Computed values

crystal & symmetry & system & theory & calculated E$_{g}$ [eV] & expt. \\
\hline
antifluorite beryllium carbide & - & pressurized to 5 GPa & GW (G0W0@PBE) & 1.98 & - \\
matlockite-type SrFBr & - & - & rSCAN & 5.72 & - \\
tetragonal Ti$_{2}$WRu$_{3}$ & P4/mmm, tetragonal & - & DFT-r2SCAN & 0.00 & - \\
B3 beryllium telluride & - & (110) plane strained biaxially by +3.6% & GW (G0W0@PBE) & 2.58 & unstrained BeTe (zinc blende, F-43m): band gap = 2.8 eV (300 K, indirect, optical reflection) \\
rhombohedral BaHgO$_{2}$ & R$\bar{3}$m, rhombohedral & - & PBE0@PBE & 4.65 & - \\
rock-salt CsH & Fm-3m & - & GW (G0W0@PBE) & 4.24 & band gap = 4.4 eV (at zero pressure) \\
hexagonal Nb$_{2}$HfC & P6$_{3}$/mmc, hexagonal & - & WC & 0.00 & - \\
ScInN2 & P4/mmm & +1.2% shear strain between [001] and [110] & DFT-PBEsol & 0.58 & - \\
rhombohedral calcium cyanamide & R$\bar{3}$m, rhombohedral & - & HSEsol & 4.68 & - \\
L12 ScGa$_{3}$ & - & ε$_{biax}$ = -2.25% in the (111) plane, all other strains zero & DFT-r2SCAN & 0.00 & unstrained ScGa3 (Pm-3m): band gap = 0 eV (a metal, no gap) \\
Si2P2O & Cmc21 & - & revPBE & 1.37 & - \\
SbAlP2 & P3m1 & - & rSCAN & 0.00 & - \\
zinc-blende gallium(III) phosphide & - & - & DFT-HSE06 & 2.28 & band gap = 2.26 eV (300 K) \\
trigonal CaCd$_{2}$As$_{2}$ & P$\bar{3}$m1, trigonal & in the unit cell of CaZn$_{2}$As$_{2}$ & DFT-r2SCAN & 0.95 & - \\
hexagonal KZnSb & P6$_{3}$/mmc, hexagonal & - & DFT (LDA) & 0.69 & - \\
rhombohedral AlBP$_{2}$ & R3m, rhombohedral & (11$\bar{2}$0) plane strained biaxially by -1.5% & GLLB-SC & 0.77 & - \\
cubic B$_{4}$P$_{3}$N & P$\bar{4}$3m, cubic & - & DFT-PBEsol & 0.45 & - \\
rock-salt potassium chloride & Fm$\bar{3}$m, cubic & - & r2SCANh & 6.65 & band gap = 8.7 eV (single crystal, direct) \\
beta-cristobalite SiO2 & I-42d & -2% uniaxial strain along [001] & DFT-PBE & 6.68 & unstrained SiO2 (amorphous): band gap = 9.3 eV (photoconductivity) \\
antifluorite rubidium monoxide & - & - & GLLB-SC & 5.19 & - \\
fluorite-type SrCl2 & Fm-3m & -4.5% uniaxial strain along [111], other dimensions held & HSE06@PBE & 6.81 & unstrained SrCl2 (Fm-3m): band gap = 7.5 eV \\
hexagonal titanium diboride & - & ε$_{biax}$ = -4.5% in the (0001) plane, all other strains zero & WC & 0.00 & unstrained TiB2 (P6/mmm): band gap = 0 eV (a metal, no gap) \\
rhombohedral strontium nitride bromide & R$\bar{3}$m, rhombohedral & - & DFT (LDA) & 1.82 & - \\
BaAu2 & P6/mmm & +1% biaxial strain in the (10-10) plane, other dimensions held & optB88-vdW & 0.00 & - \\
tetragonal AlB$_{2}$N$_{3}$ & I$\bar{4}$m2, tetragonal & (001) plane strained biaxially by -0.8% & revPBE & 3.17 & - \\
inverse perovskite lithium barium fluoride & - & [001] axis strained uniaxially by +1% & HSE06@PBE & 8.81 & unstrained LiBaF3 (Pm-3m): band gap = 9.8 eV \\
TiAg3 & P4/mmm & - & PBEsol+SOC & 0.00 & - \\
cubic gallium(III) arsenide & - & (111) plane strained biaxially by -3% & DFT-PBE & 0.33 & unstrained GaAs (F-43m): band gap = 1.4 eV (300 K) \\
CuAu-ordered GaP$_{0.5}$As$_{0.5}$ & P$\bar{4}$m2, tetragonal & - & GW (G0W0@PBE) & 1.64 & GaP0.5As0.5 (alloy, F-43m): band gap = 2.05 eV \\
tetragonal Cu$_{2}$RhPt & I4/mmm, tetragonal & - & DFT (LDA) & 0.00 & - \\
tetragonal LaRhSi$_{3}$ & I4mm, tetragonal & - & DFT-PBE & 0.00 & band gap = 0 eV (tI10 (BaNiSn3 type), a metal, no gap) \\
zinc-blende ZnTe & - & - & DFT-PBEsol & 1.27 & band gap = 2.25 eV (sphalerite, at Γ) \\